compound, space group, functional, result, observed
germanium(II) telluride, "F-43m, no. 216", DFT-PBEsol, D_calc 4.563 g cm⁻³; mean distance to the closest neighbouring atom 2.871 Å; unit cell dimension a 6.630 Å; shortest distance between germanium and a neighbouring atom 2.871 Å, GeTe (R3m): density 6.14 g/cm³
magnesium carbodiimide, "R-3m, no. 166", DFT-r2SCAN, "D_calc 2.471 g cm⁻³; mean distance to the closest neighbouring atom 1.467 Å; unit cell dimension a 3.255 Å; lattice parameter c 14.13 Å; ⟨d_NN⟩ (Mg site, 6-fold coordination) 2.193 Å", "a = 3.273, c = 14.128 Å (powder X-ray diffraction)"
t-elemental selenium, -, DFT-PBEsol, "D_calc 5.455 g cm⁻³; mean distance to the closest neighbouring atom 2.443 Å; unit cell dimension a 4.029 Å; lattice parameter c 5.131 Å; ⟨d_NN⟩ (Se site, 2-fold coordination) 2.443 Å", "density 4.8 g/cm³ (hexagonal, 300 K), a = 4.368, c = 4.958 Å (trigonal chain structure, x-ray diffraction)"
CuCo2Ni, "R-3m, no. 166", DFT-PBE, "D_calc 8.940 g cm⁻³; mean distance to the closest neighbouring atom 2.485 Å; unit cell dimension a 2.490 Å; lattice parameter c 24.93 Å; ⟨d_NN⟩ (Cu site, 12-fold coordination) 2.529 Å", -